DFT results

TiOs2Ge [Fm-3m] by DFT-LDA → density of states within about 0.2 eV of the Fermi level 0.061 states/eV per atom
Zn3S2Te [P3m1] by WC (remark: doubtful: the gap is so narrow that the bands may be inverted) → hole mass (harmonic mean over directions) 0.202 m_e
Ta2CrRu [P4/mmm] by BEEF-vdW → energy of formation -0.30 eV/atom
A15 Cr3Si by r2SCAN meta-GGA → density 6.800 g/cm³, mean distance to the nearest neighbour 2.306 Å, lattice constant a 4.480 Å, mean distance from the Cr site to its 14 nearest neighbours 2.603 Å; vs experimental value: density 6.5 g/cm³ (A15), a = 4.55 Å (Cr3Si type (A15))
BaPtSn2 [R-3m] by r2SCAN meta-GGA → volume 28.5 Å³/atom
SnHf2SiO8 [Immm] by DFT (PBEsol) → mean electron mass 0.39 m_e
CsTlPb2Cl6 [R3] by HSE06 hybrid DFT → lowest optical phonon at the zone centre (negative if imaginary) 31.04 cm⁻¹
Li2O [P42/mnm], under biaxial strain of -3.6% in the (110) plane by HSE06+BSE → binding energy of the lowest direct exciton 0.660 eV, refractive index at 589 nm with excitons 1.842; vs experimental value: unstrained Li2O (antifluorite (C1), Fm-3m): refractive index 1.644 (at 589 nm)
K2AlInO4 [P2/m] by DFT (PBEsol) → energy of formation -1.98 eV/atom
Ag5Pd [R32], with the lattice vectors of Ag5In by DFT (PBEsol) → lowest optical phonon at the zone centre (negative if imaginary) 66.62 cm⁻¹
Sr2In2O5 [C2/m] by r2SCAN+D3(BJ)-ATM → volume 14.7 Å³/atom; vs experimental value: Sr2In2O5 (Ima2): volume 15.46 Å³/atom (diffraction)
ZnS [P3m1], +2% biaxial (10-10) strain at constant perpendicular cell length by DD-r2SCANH → theoretical smallest direct gap 3.654 eV; vs experimental value: unstrained ZnS (zincblende, F-43m): band gap 3.66 eV (300 K, direct)
ZrGeSb [P4/nmm], +2% uniaxial strain along [001], other dimensions held by OFR2 → density of states within about 0.2 eV of the Fermi level 0.340 states/eV per atom, energy relative to the unstrained cell 4.617 meV/atom, uniaxial stress, positive in tension 3.989 GPa
CoCu2In2 [P3m1], at p = 8 GPa by PBEsol+SOC (remark: doubtful) → net moment 0.01 μB/atom
NaGaIn2I6 [R-3] by mBEEF → energy of formation -0.68 eV/atom
B3N2P [P3m1] by GFN1-xTB (tight binding) → elastic Debye temperature 1366 K
In4NSbPAs [Cm], uniaxial strain ∥ [010]: +0.75% by HISS+SOC → energy relative to the unstrained cell 0.390 meV/atom, uniaxial stress, positive in tension 0.745 GPa
Cs2MgPbSe4 [I-42m] by DFT (PBEsol) → energy of formation -0.86 eV/atom
Mn2BiSe [C2/m] by HSEsol → density of states within about 0.4 eV of the Fermi level 0.186 states/eV per atom, spin polarisation near the Fermi level 29.05 %, largest spin moment on one atom 4.555 μB
TiNb2Cr [P4/mmm] by DFT (PBEsol) (remark: doubtful: the cell is unstable against strain in DFT) → elastic constant C11 260.2 GPa, elastic constant C12 135.4 GPa, elastic constant C13 134.1 GPa, elastic constant C33 215.9 GPa, elastic constant C44 -20.87 GPa
TaSb4 [C2/c] by HISS → theoretical band gap 0.00 eV
Ta3Nb5Au2 [Amm2] by HSE06 hybrid DFT → density of states within about 0.4 eV of the Fermi level 0.766 states/eV per atom, energy of mixing from Ta4Au and Nb4Au in the Fmmm structure -3.794 meV/atom
La2PdCuGe2 [P-6m2] by HISS (remark: without LO-TO splitting) → top optical phonon 221 cm-1
Ag2B2TeS2Se [C2], +3.6% biaxial (001) strain at constant perpendicular cell length by r2SCAN meta-GGA → mean distance to the nearest neighbour 2.199 Å, shortest distance from S to its first shell of neighbours 1.949 Å, longest distance from S to its first shell of neighbours 1.963 Å